Computed values

| crystal | space group | case | functional | result | measured |
|---|---|---|---|---|---|
| aluminum orthoniobate (AlNbO₄) | No. 30 | - | HSE06 | computed max. energy gap near EF 4.665 eV; computed energy gap between occupied and unoccupied states 4.665 eV | - |
| CdZnSSe | P3m1 | neutral Cd vacancy, 36-atom cell | rSCAN | computed max. energy gap near EF 1.841 eV; computed energy gap between occupied and unoccupied states 0.000 eV | Cd0.5Zn0.5S0.5Se0.5 (wurtzite, P63mc): band gap 2.43 eV (film, 300 K, optical transmission) |
| Ga1 Se3 Y1 | No. 156 | - | HSE06 | computed max. energy gap near EF 1.163 eV; computed energy gap between occupied and unoccupied states 1.163 eV | - |
| Bi2 Sb1 Sc1 Te6 | No. 8 | neutral Te vacancy (site 2 of 6), 30-atom supercell | PBE+D3(BJ) | computed max. energy gap near EF 0.205 eV; computed energy gap between occupied and unoccupied states 0.205 eV | - |
| SiGe | P21/m | under +2% of biaxial strain in the (001) plane ({110} on the underlying cubic axes) | r2SCAN | computed max. energy gap near EF 0.596 eV; computed energy gap between occupied and unoccupied states 0.596 eV | Si0.5Ge0.5 (alloy, amorphous): optical gap 1.43 eV (film, hydrogenated a-Si,Ge:H, about 50 at.% Ge, magnetron sputtered, Tauc plot) |
| ordered Mg₀.₅Zn₀.₅O | No. 166 | neutral Mg-on-Zn antisite, 28-atom supercell | LDA | computed max. energy gap near EF 2.769 eV; computed energy gap between occupied and unoccupied states 2.769 eV | Mg0.5Zn0.5O (alloy): band gap 4.5 eV (film, metastable solid solution) |
| Ge1 Mg2 O6 Sn1 | No. 146 | neutral Sn-on-Ge antisite, 40-atom supercell | HSE06@PBE | computed max. energy gap near EF 4.894 eV; computed energy gap between occupied and unoccupied states 4.894 eV | - |
| Al1 As1 S2 Se2 | No. 81 | - | PBE+D3 | computed max. energy gap near EF 1.119 eV; computed energy gap between occupied and unoccupied states 1.119 eV | - |
| Al3 N4 Y1 | No. 12 | - | HSE06@PBE | computed max. energy gap near EF 3.124 eV; computed energy gap between occupied and unoccupied states 3.124 eV | - |
| AlN | - | neutral N-on-Al antisite in a sheet, 32-atom cell | PBE | computed max. energy gap near EF 2.293 eV; computed energy gap between occupied and unoccupied states 0.000 eV | - |
| GaAlN2 | Cm | - | WC | computed max. energy gap near EF 3.011 eV; computed energy gap between occupied and unoccupied states 3.011 eV | - |
| ordered WSe₀.₅Te₁.₅ | No. 156 | Sb incorporated on the Te sublattice (site 3 of 3), 1 in every 12 substituted | LDA | computed max. energy gap near EF 0.599 eV; computed energy gap between occupied and unoccupied states 0.000 eV | - |
| Be1 Mg2 S2 Se1 | No. 156 | neutral Mg-on-Be antisite, 24-atom supercell | PBE | computed max. energy gap near EF 2.588 eV; computed energy gap between occupied and unoccupied states 2.588 eV | - |
| cubic SrF2 | Fm-3m | S substituting for F, 1 in 16 | PBEsol | computed max. energy gap near EF 4.670 eV; computed energy gap between occupied and unoccupied states 0.000 eV | - |
| Se5 Te1 | No. 1 | neutral Se vacancy (site 2 of 5), 30-atom supercell | PBEsol+D3(BJ) | computed max. energy gap near EF 0.288 eV; computed energy gap between occupied and unoccupied states 0.288 eV | - |
| ordered Sn₁.₅Ge₁.₅N₄ | No. 6 | - | HSE06@PBE | computed max. energy gap near EF 1.926 eV; computed energy gap between occupied and unoccupied states 1.926 eV | - |
| perovskite KMgF3 | Pm-3m | - | PBE0@PBE | computed max. energy gap near EF 10.39 eV; computed energy gap between occupied and unoccupied states 10.39 eV | - |
| ordered CdSe₀.₂₅Te₀.₇₅ | No. 156 | - | PBEsol | computed max. energy gap near EF 0.317 eV; computed energy gap between occupied and unoccupied states 0.317 eV | - |
| layered Li₂MnO₃ | - | - | PBE0 | computed max. energy gap near EF 4.720 eV; computed energy gap between occupied and unoccupied states 4.720 eV; largest atomic spin magnetic moment 2.915 Bohr magnetons | optical gap 2.03 eV (roughly, at an unstated temperature, from the optical absorption edge), ordered moment 2.296 μB (single crystal, for Mn, 10 K, single-crystal neutron diffraction) |
| C2 Si1 Zr1 | No. 156 | - | r2SCAN | computed max. energy gap near EF 1.021 eV; computed energy gap between occupied and unoccupied states 1.021 eV | - |
| K5Cl3Br2 | C2/m | S substituting for Cl (site 2 of 2), 16.7% S | HSE06@PBE | computed max. energy gap near EF 2.800 eV; computed energy gap between occupied and unoccupied states 1.934 eV; total spin moment per cell 1 Bohr magnetons; largest atomic spin magnetic moment 0.440 Bohr magnetons | - |
| P | - | sheet, under +0.8% of biaxial strain in its plane | HSE06 | computed max. energy gap near EF 1.725 eV; computed energy gap between occupied and unoccupied states 1.725 eV | - |
| wurtzite GaAs | P63mc | - | MS2 | computed max. energy gap near EF 0.916 eV; computed energy gap between occupied and unoccupied states 0.916 eV | GaAs (phase not stated): band gap 1.4 eV (n+ layer, rounded value) |
| As1 Ga3 P2 | No. 8 | neutral Ga vacancy (site 4 of 6), 36-atom supercell | HSE06 | computed max. energy gap near EF 1.164 eV; total spin moment per cell 1.003 Bohr magnetons; largest atomic spin magnetic moment 0.231 Bohr magnetons | - |